{"formula": "Li3Au3H4F2", "sg": "Cm", "xc": "vdW-DF2", "volume [Å³ per atom]": 13.1}
{"formula": "Cs2TlVSe4", "sg": "I-42m", "xc": "PBEsol", "volume [Å³ per atom]": 34.0}
{"formula": "AlSn2GeC3N", "sg": "Pm", "xc": "PBEsol", "volume [Å³ per atom]": 13.6}
{"formula": "Na2LaBiS4", "sg": "P2/m", "case": "under uniaxial strain of +1% in the [100] direction", "xc": "r2SCAN", "volume [Å³ per atom]": 24.9}
{"formula": "GeSi7", "sg": "Cm", "case": "(001)-plane biaxial strain: -2.4%", "xc": "Tersoff (force field)", "volume [Å³ per atom]": 19.8}
{"formula": "Hf4ZrS9Te", "sg": "P3m1", "case": "under uniaxial strain of +3% in the [11-20] direction", "xc": "HSE06+D3(BJ)", "volume [Å³ per atom]": 22.3}
{"formula": "Pt2Si2S5O", "sg": "Cm", "xc": "rVV10", "volume [Å³ per atom]": 20.0}
{"formula": "PdPtAgGa", "sg": "I4/mmm", "xc": "vdW-DF3-opt2", "volume [Å³ per atom]": 15.3}
{"formula": "TaWTiC3", "sg": "R3", "xc": "PET-OMAD-S (machine-learned potential)", "volume [Å³ per atom]": 10.6}
{"formula": "LaRuRh2B", "sg": "P4/mmm", "xc": "r2SCAN", "volume [Å³ per atom]": 15.4}
{"formula": "CsRb2KH4", "sg": "Cmmm", "xc": "PET-OMAD-S (machine-learned potential)", "volume [Å³ per atom]": 26.2}
{"formula": "Sr3SSe2", "sg": "P-3m1", "xc": "r2SCAN", "volume [Å³ per atom]": 29.8}
{"formula": "Pd2Te", "sg": "P63/mmc", "xc": "HISS", "volume [Å³ per atom]": 19.2}
{"formula": "ScNiC2", "sg": "P4/nmm", "xc": "r2SCAN+rVV10", "volume [Å³ per atom]": 10.1}
{"formula": "Zr2TiAu", "sg": "P4/mmm", "case": "(100)-plane biaxial strain: -0.8%", "xc": "PET-OMat-S (machine-learned potential)", "volume [Å³ per atom]": 19.9}
{"formula": "Ba3SrPd4Ag2", "sg": "C2", "xc": "PET-OMAD-S (machine-learned potential)", "volume [Å³ per atom]": 25.1}
{"formula": "YGeNO2", "sg": "Imma", "xc": "r2SCAN", "volume [Å³ per atom]": 10.8}
{"formula": "CaInO2I", "sg": "C2/m", "xc": "HSE06", "volume [Å³ per atom]": 20.8}
{"formula": "Nb2S", "sg": "P4/nmm", "case": "+2% uniaxial strain along [110]", "xc": "LDA", "volume [Å³ per atom]": 16.3}
{"formula": "TaNbPt4Al6", "sg": "I4/mmm", "xc": "LDA", "volume [Å³ per atom]": 14.9}
{"formula": "CdI2-type silicon(IV) sulfide", "case": "under uniaxial strain of +1% in the [11-20] direction", "xc": "rVV10", "volume [Å³ per atom]": 18.8, "measured": "unstrained SiS2 (I-42d): volume 21.34 Å³/atom (diffraction)"}
{"formula": "Zn3N2", "sg": "P63/mmc", "xc": "PBEsol", "volume [Å³ per atom]": 11.5}
{"formula": "NaScO2", "sg": "I-42d", "xc": "r2SCAN", "volume [Å³ per atom]": 15.1, "measured": "NaScO2 (R-3m): volume 11.77 Å³/atom (diffraction)"}
{"formula": "AgZr2Al", "sg": "P4/mmm", "xc": "LDA", "volume [Å³ per atom]": 18.2}
{"formula": "SiC", "sg": "I212121", "case": "at 20 GPa", "xc": "HSE06", "volume [Å³ per atom]": 10.0, "measured": "SiC (R3m) at ambient pressure: volume 10.35 Å³/atom (diffraction)"}
{"formula": "Co2PdSn4", "sg": "R-3m", "case": "(0001)-plane biaxial strain: +2.25%", "xc": "r2SCAN", "volume [Å³ per atom]": 19.3}
{"formula": "CdV4GaC2", "sg": "P-6m2", "xc": "r2SCAN", "volume [Å³ per atom]": 12.5}
{"formula": "barium platinate", "sg": "Cmcm", "xc": "r2SCAN+D3(BJ)-ATM", "volume [Å³ per atom]": 13.6}
{"formula": "ScSnIO6", "sg": "P312", "case": "(0001)-plane biaxial strain: +2.4%", "xc": "PBEsol", "volume [Å³ per atom]": 14.4}
{"formula": "burnt lime", "sg": "P63/mmc", "case": "(0001)-plane biaxial strain: -0.75%", "xc": "PET-MAD-S 1.6 (machine-learned potential)", "volume [Å³ per atom]": 13.6, "measured": "unstrained CaO (Fm-3m): volume 13.92 Å³/atom (300 K, diffraction)"}
{"formula": "Pb2CdS2Se", "sg": "P3m1", "xc": "r2SCAN", "volume [Å³ per atom]": 25.3}
{"formula": "WPd3", "sg": "I4/mmm", "case": "under uniaxial strain of -1% in the [110] direction", "xc": "HISS", "volume [Å³ per atom]": 14.5}